Calculated properties

1. monoclinic Zn₂Cu₄SiGeS₈ [C2, no. 5], +3% [010] uniaxial strain: rSCAN calculated band gap 1.33 eV
2. Sc4IrCo [P4/mmm]: BLYP (remark: doubtful: it includes the strain energy of another functional's geometry) ΔHf -0.52 eV atom⁻¹
3. monoclinic AuNa₂Rb₂Br₂Cl [P2/m, no. 10]: DFT-LDA calculated lowest direct band-gap energy E_dir 2.394 eV
4. tetragonal Rh₅Ir₃ [P4/mmm, no. 123]: SevenNet-l3i5 (machine-learned potential) ΔHf -0.01 eV atom⁻¹
5. cubic GaZnNiRh [F-43m, no. 216], ε_biax = +2.4% in the (110) plane: OFR2 DOS near EF (about ±0.2 eV) 0.475 states/eV per atom, mean Fermi speed 4.701 10⁵ m/s, strain-induced change in total energy 9.363 meV/atom, average in-plane stress (tensile positive) 5.566 GPa
6. 2H-AlCuO₂ [P6₃/mmc, no. 194], +1.6% [11-20] uniaxial strain: GW (G0W0 from PBEsol) calculated lowest direct band-gap energy E_dir 3.165 eV
7. tetragonal Sn₇Co₂Ca [I4/mmm, no. 139]: HSE06 hybrid DFT ΔHf -0.03 eV atom⁻¹
8. cubic AgCu₇ [Fm-3m, no. 225]: HSE06 hybrid DFT ΔHf 0.05 eV atom⁻¹
9. monoclinic CuPtWTi [Pm, no. 6]: r2SCAN meta-GGA DOS near EF (about ±0.2 eV) 0.594 states/eV per atom
10. Ni4Ag5 [I4/mmm]: r²SCAN+rVV10 magnetization M 0.25 μB/atom
11. NbCu [P4/mmm]: AM05 volume 14.4 A^3/atom
12. TaNbInC [P-3m1]: DFT (PBEsol) second-order elastic constant C33 298.4 GPa, second-order elastic constant C44 116.8 GPa, Poisson's ratio (Voigt–Reuss–Hill average) 0.248, vL (polycrystal) 5.487 km s⁻¹, transverse elastic wave velocity in the polycrystal 3.177 km s⁻¹, elastic-constant Debye temperature TD 422.1 K
13. CO₂ phase I, +3% [110] uniaxial strain: rev-vdW-DF2 volume 14.4 A^3/atom; vs measured: unstrained CO2 (Pa-3): volume = 14.82 Å³/atom (150 K, diffraction)
14. rhombohedral In₃Rh₄Sc [R-3m, no. 166]: DFT (PBEsol) volume 16.1 A^3/atom
15. trigonal ZnCa₂S₃ [P-3m1, no. 164]: WC volume 20.0 A^3/atom
16. Ag9Li [Pmmm], on the lattice of Ag9Cu: r2SCAN meta-GGA (remark: doubtful: the k-mesh, or the interpolation on it, may be too coarse) DOS near EF (about ±0.2 eV) 0.249 states/eV per atom